Computed values

LuSnAlC₂ in P4̄m2
functional: PET-OMAD-S (machine-learned potential)
formation energy: 0.77 eV/atom

SrCdAsBr in Pmm2
functional: PBEsol
remark: without LO-TO splitting
ω_max(Γ): 217 cm-1

Na₂H₆SnSe₆, sheet
functional: PBEsol
EA: 3.46 eV

TaSi₅C₄Ge₂ in P3m1
functional: GFN1-xTB (tight binding)
calculated E_gap: 0.00 eV

SnSSe in P6₃mc, (0001) in-plane biaxial strain of +1.5%, no out-of-plane cell relaxation
functional: GW (G0W0 from PBE)
calculated E_gap: 1.21 eV
experimental value: SnSSe (alloy, P-3m1): band gap 1.59 eV (nanostructure, diffuse reflectance)

Fe2PtPd9 in P4/mmm
functional: LDA
ρ: 12.64 g/cm3
mean distance to the closest neighbouring atom: 2.654 Å
unit-cell parameter a: 3.814 Å
lattice constant c: 11.43 Å
avg. NN distance at the Pd site (12 neighbors): 2.696 Å

RuCo₃Si₈ in C2/m, at a pressure of 5 GPa
functional: PBE
unit-cell parameter a: 12.67 Å
cell length b: 3.776 Å
lattice constant c: 6.655 Å
ρ: 5.296 g/cm3
mean distance to the closest neighbouring atom: 2.310 Å
minimum first-shell coordination distance d_min of Ru: 2.418 Å

WRuCuAl in Pmmm
functional: PBE
DOS near E_F (about ±0.2 eV): 0.487 states/eV per atom
⟨v_F⟩: 4.931 10⁵ m/s

ZrS₂, sheet, -1% in-plane biaxial strain
functional: GFN1-xTB (tight binding)
calculated smallest direct gap: 1.114 eV

zircon-type TmVO₄, +2% uniaxial deformation along [110]
functional: PBE
remark: doubtful: the gap is so narrow that the bands may be inverted
effective mass of electrons: 6.95 m0

In₄GaP₃Sb₂ in R3m
functional: PET-MAD-S 1.6 (machine-learned potential)
lowest q = 0 optical phonon frequency ν_opt (minus sign if imaginary): 29.93 cm-1

LiAu₃ in I4/mmm
functional: AM05
mean atomic volume: 16.2 Å3/atom
experimental value: LiAu3 (Pm-3m): volume 15.68 Å³/atom (diffraction)

Ba₂RuTaO₆ in Fm3̄m
functional: PBE
remark: doubtful: it includes the strain energy of another functional's geometry
formation energy: -2.48 eV/atom

GaAl₄Sb₅ in Imm2, (010) in-plane biaxial strain of -2.25%, no out-of-plane cell relaxation
functional: PBEsol
remark: doubtful
energy difference ΔE with respect to the unstrained lattice: 12.61 meV per atom

Ni
functional: SCAN
DOS near E_F (about ±0.2 eV): 1.123 states/eV per atom
⟨v_F⟩: 3.811 10⁵ m/s
spin polarisation near the Fermi level: -75.45 %
maximum site-projected spin moment: 0.844 μ_B
experimental value: ordered moment 0.6 μB (for Ni, reduced to saturation at 0 K)

Pb2AlTaO6 in P4/mmm
functional: HSE06@PBE
calculated E_gap: 2.91 eV

tetragonal CuI
functional: LDA
mean atomic volume: 24.4 Å3/atom
experimental value: CuI (F-43m): volume 27.74 Å³/atom (diffraction)

Na₈InHg₃Pb₄ in P6̄m2, (0001) in-plane biaxial strain of +3%, no out-of-plane cell relaxation
functional: PBE
mean distance to the closest neighbouring atom: 3.261 Å
minimum first-shell coordination distance d_min of Hg: 3.124 Å
longest Hg–neighbour distance in the first coordination sphere: 3.763 Å

WTi₂ZrN₄ in P2/m
functional: SCAN
remark: doubtful: it includes the strain energy of another functional's geometry
formation energy: -1.43 eV/atom

ZrSeTe in P6̄m2, at the lattice parameters of MoSeTe
functional: revTPSS
DOS near E_F (about ±0.2 eV): 0.744 states/eV per atom

Os2GaP in P21
functional: PBE
ρ: 13.80 g/cm3
mean distance to the closest neighbouring atom: 2.355 Å
unit-cell parameter a: 4.850 Å
cell length b: 4.878 Å
lattice constant c: 4.913 Å
angle between the a and c axes of the conventional cell: 95.04 deg

Al₄P₃As in Cm, (001) in-plane biaxial strain of +3.6%, no out-of-plane cell relaxation
functional: PBE
mean distance to the closest neighbouring atom: 2.440 Å
minimum first-shell coordination distance d_min of P: 2.412 Å
longest P–neighbour distance in the first coordination sphere: 2.467 Å

Ag₂AuBr₃ in P3̄m1
functional: PBEsol
unit-cell parameter a: 4.029 Å
lattice constant c: 9.719 Å
ρ: 7.929 g/cm3
mean distance to the closest neighbouring atom: 2.832 Å

FeSn₂ in I4/mcm, FM
functional: WC
DOS near E_F (about ±0.4 eV): 0.618 states/eV per atom
spin polarisation near the Fermi level: -32.05 %
maximum site-projected spin moment: 1.499 μ_B
experimental value: FeSn2 (I4/mcm): ordered moment 1.7 μB (for Fe, 5 K, magnetic structure in MAGNDATA)